At the RPBE level, Pd/Ru(0001), 250 °C, 100 Pa shows an energy change of the most favourable swap with the second atomic layer of 1.26 eV, a forward barrier of the O + H step of 0.85 eV and a ΔE‡(OH + H) of 0.58 eV.

At the r²SCAN+U level, SrNiTeO6 (#149) shows an atomic volume of 13.2 Å^3/atom.

According to DFT (r2SCAN), V_N^0 in Sr3Be4N4Te (#125) (under nitrogen-rich conditions) has an energy of formation of 5.08 eV.

At the DFT code (PBEsol) level, Ge: the Ge(001) surface with 3 O and 2 H added, structure cf6257 shows an E − E_initial of 0.17 eV.

At the VASP (PBE) level, the MoC/1.8 nm HfO2/0.7 nm SiO2 gate stack with 2 N in the O layer and 4 Al in the contact atomic layer shows a V_th of 0.00894 V, a channel charge Q_ch/q of 10.9 10¹²/cm² and an effective work function φ_eff of 4.21 eV.

At the r²SCAN+rVV10 level, MgZnO2 (#152) shows a formation enthalpy of -2.31 eV per atom.

At the r²SCAN+D4 level, Zr2BBr2 (R-3m) shows a formation enthalpy of -1.36 eV per atom.

At the DFT (r2SCAN) level, the (201) surface of BaSm2PtO5 (#127) shows a surface energy per unit area of 1.45 J m-2.

At the DFT (r2SCAN) level, Li2SiF6 (P42/mnm) shows an E_ST(h⁺) of 1.79 eV and an ε_STH − ε_VBM of 4.71 eV.

According to G₀W₀@r²SCAN, potassium stannate (#62) (start: r²SCAN) has a smallest vertical quasi-particle gap at the G₀W₀ level with an r²SCAN reference of 4.88 eV and a direct QP gap minus fundamental QP gap (G_0W_0 from r2SCAN) of 0.00 eV.

According to r²SCAN+rVV10, the (001) surface of CsPtGe2Sb (I4mm) (another cut) has a surface energy per unit area of 0.52 J m-2.

At the DFT (r2SCAN) level, the (012) surface of Ba2PtAg (#31) shows a surface energy per unit area of 0.48 J m-2.

According to r²SCAN+rVV10, ThCr2Si2-type BaPd2As2 has a net spin moment of 0.00 μB per atom.

According to DFT (r2SCAN), CaBeSi (#194) has a formation enthalpy of -0.40 eV per atom.

At the DFT code (r²SCAN) level, silicon containing 10^19.3 gallium atoms per cm³ and grown at 950 °C shows a log₁₀(p/cm⁻³) of 19.30, an acceptor level above the valence band maximum of 0.0398 eV, a solid solubility as log10(atoms/cm³) of 20.18 and a chemical-potential supersaturation of -0.353 eV.

According to rev-vdW-DF2, Cs3KCuCl5 (P4mm) has a net spin moment of 0.00 μB per atom.

According to DFT (PBE), CsFe2P2 (I4/mmm) (no spin) has a mass density of 4.90 g/cm3, a cohesive energy per atom of 4.02 eV per atom and a density of states at the Fermi level of 0.75 per eV per atom.

At the DFT (PBEsol) level, an AlSb region 0.95 µm thick with a doping level of 1 × 10¹⁵ cm⁻³ shows an energy above the parent binary compounds of 0.0 meV per atom.

At the DFT (r2SCAN) level, the (10-11) surface of alpha-Ti (P63/mmc) shows a work function φ of 3.98 eV. In the lab, Ti (P63/mmc) shows a work function of 4.09 eV (mean of literature values).

At the VASP (PBE, initial state) level, the −1%-strained H–Si–CH2–Si(NH)–OCH3 dimer shows a ΔE_B(N 1s) of -0.42 eV and a Si(2p) core-electron binding energy shift at the right atom of 0.50 eV.

At the the study of a defect (r²SCAN+rVV10, against HSE06's band edges) level, H_i in barium hexaselenohypodiphosphate (#14) shows a defect formation energy at mid-gap under the most favorable growth conditions of 1.86 eV.

At the DFT (r2SCAN) level, Th2FeNiI (#187) shows an atomic volume of 25.6 Å^3/atom.

According to the study of a defect (r²SCAN+rVV10, against HSE06's band edges), H_i in palladium thiophosphate (#164) has a defect formation energy at mid-gap under the most favorable growth conditions of 1.20 eV.

At the RPBE level, the (001) surface of GdZrSb (#139) shows a RPBE energy barrier for N2 dissociation from the molecularly adsorbed state of 2.70 eV, a dissociative adsorption barrier of gas-phase N2 (RPBE) of 2.32 eV, an E_ads(dissociated N2, adjacent fragments, RPBE) of 1.04 eV, a N2 dissociation TS energy (RPBE) of 2.32 eV and a RPBE molecular adsorption energy of N2 of -0.38 eV.

According to DFT (r2SCAN), MgTeO4 (#109) has a calculated min. direct gap of 0.72 eV.

According to DFT (r2SCAN), L12 LaPd3 has an atomic volume of 18.6 Å^3/atom. Experimentally, it has a volume of 18.98 Å³/atom (diffraction).

According to r²SCAN+rVV10, sodium hexachlorotitanate (#162) has an effective mass of electrons of 7.08 mₑ.

According to DFT (PBEsol), TiC on nitride planes Al·Al·Al·Al·Al·Al·Al·Al·Al·Al·Al·Al·Al·Al on GaN at −2% strain, In in channel plane 3 (remark: planes in order from the GaN) has a sheet carrier density n_s of 19.9 10¹²/cm², a mean barrier height ⟨Φ_B⟩ of 2.31 eV, a buckling height of the least buckled nitride plane of 0.59 angstrom, a depth of the two-dimensional electron gas of 5.74 angstrom and a subband energy separation of 1.14 eV.

At the r²SCAN+rVV10 level, lithium chlorite (#138) shows a net spin moment of 0.00 μB per atom.

According to r²SCAN+rVV10, perovskite cesium calcium chloride has a mass density of 3.00 g/cm3, a decomposition energy (negative if stable) of -19 meV per atom and a cohesive energy per atom of 4.08 eV per atom. In the lab, it shows a density of 2.9 g/cm³.

According to DFT (r2SCAN), La2LuScO6 (R3) has a net spin moment of 0.00 μB per atom.

According to DFT (PBEsol), the anion-first CdS/GaAs interface with Ga–Se pairs and GaAs under +2.5% strain has a magnitude of the barrier-layer strain ε_b of 0.386 %.